Simulation summary

Calculations on Na2In2GeSe6 (Cc) with HSE06 hybrid DFT yield a theoretical direct band gap of 2.39 eV and a theoretical band gap including spin-orbit coupling of 2.33 eV. Experimentally, it has an optical gap of 2.47 eV (at an unstated temperature). With GW (G0W0@HSE06), we obtain for orthorhombic LaTiO3 a theoretical direct band gap of 2.21 eV, a theoretical band gap including spin-orbit coupling of 2.09 eV, a VBM quasiparticle weight Z of 0.74 and a quasi-particle pole strength at the conduction band bottom of 0.76. Experiment gives it a band gap of 0.1 eV (300 K, optical conductivity) and a band gap of 0.2 eV (orthorhombic perovskite, Mott gap). With HSE06 hybrid DFT, we obtain for Na2SrBiH (P4/mmm) a theoretical direct band gap of 1.76 eV, a theoretical band gap including spin-orbit coupling of 0.07 eV and a theoretical lowest direct bandgap including spin-orbit interaction of 1.17 eV. Calculations on SnGe2O6 (C2/c) with GW (G0W0@r2SCAN) yield a theoretical direct band gap of 5.31 eV, a VBM quasiparticle weight Z of 0.78, a quasi-particle pole strength at the conduction band bottom of 0.84, a theoretical band gap including spin-orbit coupling of 5.16 eV and a theoretical lowest direct bandgap including spin-orbit interaction of 5.31 eV. Calculations on Tl2PdI4 (P4/mmm) with HSE06 hybrid DFT yield a theoretical direct band gap of 1.46 eV, a theoretical band gap including spin-orbit coupling of 1.06 eV and a theoretical lowest direct bandgap including spin-orbit interaction of 1.33 eV. With r2SCAN meta-GGA, we obtain for CaBiO3 (C2/m) a theoretical direct band gap of 1.44 eV and a theoretical band gap including spin-orbit coupling of 0.76 eV. Calculations on Cu5FeO8 (F-43m) with HSE06 hybrid DFT yield a theoretical direct band gap of 0.93 eV. With HSE06 hybrid DFT, we obtain for BaSrZnO3 (Cmcm) a theoretical direct band gap of 3.81 eV and a theoretical band gap including spin-orbit coupling of 3.81 eV. With r2SCAN+rVV10, we obtain for AuCl3 (P21/c) a theoretical direct band gap of 1.50 eV and a theoretical band gap including spin-orbit coupling of 1.38 eV. With GW (G0W0@r2SCAN), we obtain for CdSnAsP (I212121) a theoretical direct band gap of 0.66 eV, a VBM quasiparticle weight Z of 0.73, a quasi-particle pole strength at the conduction band bottom of 0.75, a theoretical band gap including spin-orbit coupling of 0.63 eV and a theoretical lowest direct bandgap including spin-orbit interaction of 0.63 eV. Calculations on Rb2LaNpS4 (P2/m) with HSE06 hybrid DFT yield a theoretical direct band gap of 1.71 eV. With HSE06 hybrid DFT, we obtain for CsMn4O8 (C2/m) a theoretical direct band gap of 2.47 eV. Calculations on LiCu5I6 (P3m1) with r2SCAN+rVV10 yield a theoretical direct band gap of 2.21 eV and a theoretical band gap including spin-orbit coupling of 2.00 eV. With HSE06 hybrid DFT, we obtain for Cu3InTiSe4 (P21/m) a theoretical direct band gap of 2.18 eV and a theoretical band gap including spin-orbit coupling of 1.83 eV. Calculations on PbVOBr4 (C2) with HSE06 hybrid DFT yield a theoretical direct band gap of 2.69 eV and a theoretical band gap including spin-orbit coupling of 2.63 eV. With r2SCAN+U, we obtain for Na2Ca2NpO6 (C2/m) a theoretical direct band gap of 3.03 eV and a theoretical band gap including spin-orbit coupling of 2.68 eV. Calculations on Cs2NpBr4Cl2 (C2/m) with HSE06 hybrid DFT yield a theoretical direct band gap of 3.25 eV. Calculations on P2Te2O9 (Cc) with HSE06 hybrid DFT yield a theoretical direct band gap of 5.07 eV, a theoretical band gap including spin-orbit coupling of 4.92 eV and a theoretical lowest direct bandgap including spin-orbit interaction of 4.94 eV. When P2Te2O9 (Cc) is measured, the band gap is 4.3 eV. With HSE06 hybrid DFT, we obtain for ULMOF-2 (C14H8Li2O4) a theoretical direct band gap of 3.70 eV and a theoretical band gap including spin-orbit coupling of 3.57 eV. Calculations on C12H36GaI3O6S6 (R-3) with r2SCAN+rVV10 yield a theoretical direct band gap of 3.62 eV and a theoretical band gap including spin-orbit coupling of 3.35 eV. Calculations on AuGaI3Br (P1) with HSE06 hybrid DFT yield a theoretical direct band gap of 3.19 eV, a theoretical band gap including spin-orbit coupling of 2.93 eV and a theoretical lowest direct bandgap including spin-orbit interaction of 3.11 eV. With HSE06 hybrid DFT, we obtain for ZnFeSnO4 (Imma) a theoretical direct band gap of 0.94 eV and a theoretical band gap including spin-orbit coupling of 0.94 eV. With HSE06 hybrid DFT, we obtain for MnPa2S5 (Pbam) a theoretical direct band gap of 0.51 eV. Calculations on C7H9ClN4O4S (P-1) with HSE06 hybrid DFT yield a theoretical direct band gap of 2.83 eV and a theoretical band gap including spin-orbit coupling of 2.74 eV. With HSE06 hybrid DFT, we obtain for Ba3CrNp2O9 (P-3m1) a theoretical direct band gap of 2.10 eV. Calculations on MgFeTeO6 (P312) with HSE06 hybrid DFT yield a theoretical direct band gap of 1.96 eV and a theoretical band gap including spin-orbit coupling of 1.84 eV. Calculations on Na2SrHgSb2 (Pmc21) with HSE06 hybrid DFT yield a theoretical direct band gap of 0.27 eV, a theoretical band gap including spin-orbit coupling of 0.09 eV and a theoretical lowest direct bandgap including spin-orbit interaction of 0.09 eV. Calculations on Cs2NiVS4 (C2/c) with HSE06 hybrid DFT yield a theoretical direct band gap of 2.11 eV. With r2SCAN meta-GGA, we obtain for Cs2Li2CeO4 (C2/m) a theoretical direct band gap of 2.54 eV. With HSE06 hybrid DFT, we obtain for TlHgCl3 (Pnma) a theoretical direct band gap of 3.45 eV, a theoretical band gap including spin-orbit coupling of 3.42 eV and a theoretical lowest direct bandgap including spin-orbit interaction of 3.42 eV. When it is measured, the band gap is 2.74 eV (single crystal, 292 K, optical absorption edge). Calculations on Ba2Sb2O7 (Imma) with HSE06 hybrid DFT yield a theoretical direct band gap of 3.21 eV, a theoretical band gap including spin-orbit coupling of 2.86 eV and a theoretical lowest direct bandgap including spin-orbit interaction of 3.21 eV. With HSE06 hybrid DFT, we obtain for CuInGeS4 (I-4) a theoretical direct band gap of 2.41 eV and a theoretical band gap including spin-orbit coupling of 2.40 eV.